Benchmark for C9H7BrO2 (P1)

### Volume
| source | value | notes |
|---|---|---|
| r2SCAN+rVV10 | 9.91 Å³/atom | calculated |
| expt. | 10.38 Å³/atom | 100 K, diffraction |